Calculated properties

When trigonal NiAgPd2In2 in #156 is calculated with DFT (PBEsol), the a is 4.462 angstrom, the lattice constant c is 5.528 angstrom, the crystallographic density D_x is 10.61 g/cm³ and the mean distance to the closest neighbouring atom is 2.673 angstrom. When Mg2Ge2P3As in Pm is calculated with DFT (r2SCAN), the a is 6.850 angstrom, the unit-cell parameter b is 8.121 angstrom, the lattice constant c is 6.888 angstrom, the crystallographic density D_x is 3.277 g/cm³, the mean distance to the closest neighbouring atom is 2.372 angstrom and the β (conventional cell) is 106.9 °. We ran DFT (r2SCAN) on hexagonal Ta2IrAl3 in #194 (at 8 GPa) and found that its a is 5.065 angstrom, its lattice constant c is 7.947 angstrom, its crystallographic density D_x is 11.95 g/cm³, its mean distance to the closest neighbouring atom is 2.604 angstrom, its shortest center-to-vertex distance in the Ta coordination polyhedron is 2.848 angstrom and its longest Ta–neighbour distance in the first coordination sphere is 3.133 angstrom. When monoclinic SnSi3C2Ge2 in #8 (at 1.5 GPa) is calculated with DFT (r2SCAN), the a is 11.25 angstrom, the unit-cell parameter b is 3.159 angstrom, the lattice constant c is 7.202 angstrom, the crystallographic density D_x is 4.881 g/cm³ and the mean distance to the closest neighbouring atom is 2.069 angstrom. We ran DFT (r2SCAN) on trigonal BaSrRh2O6 in #156 (+3.6% biaxial strain in the (0001) plane) and found that its a is 5.875 angstrom, its lattice constant c is 5.009 angstrom, its crystallographic density D_x is 5.840 g/cm³, its mean distance to the closest neighbouring atom is 2.133 angstrom, its shortest center-to-vertex distance in the Rh coordination polyhedron is 2.002 angstrom and its longest Rh–neighbour distance in the first coordination sphere is 2.028 angstrom. When SrScF5 in Immm is calculated with hybrid DFT (HSE06), the a is 4.080 angstrom, the unit-cell parameter b is 6.986 angstrom, the lattice constant c is 8.698 angstrom, the crystallographic density D_x is 3.049 g/cm³ and the mean distance to the closest neighbouring atom is 2.063 angstrom. We ran DFT (PBEsol) on hexagonal EuNi5 in #191 and found that its a is 4.874 angstrom, its lattice constant c is 3.889 angstrom, its crystallographic density D_x is 9.246 g/cm³ and its mean distance to the closest neighbouring atom is 2.469 angstrom. Experiment gives it a = 4.92, c = 3.931 Å (diffraction) and a density of 8.96 g/cm³ (CaCu5 type, X-ray density from lattice constants). When Tl2ZnF4 in I4/mmm (+2% biaxial strain in the (001) plane) is calculated with hybrid DFT (HSE06), the a is 4.233 angstrom, the lattice constant c is 13.92 angstrom, the crystallographic density D_x is 7.327 g/cm³, the mean distance to the closest neighbouring atom is 2.292 angstrom, the shortest center-to-vertex distance in the Tl coordination polyhedron is 2.932 angstrom and the longest Tl–neighbour distance in the first coordination sphere is 2.993 angstrom. Measurements on unstrained Tl2ZnF4 (K2NiF4 type, I4/mmm) find a = 4.105, c = 14.1 Å.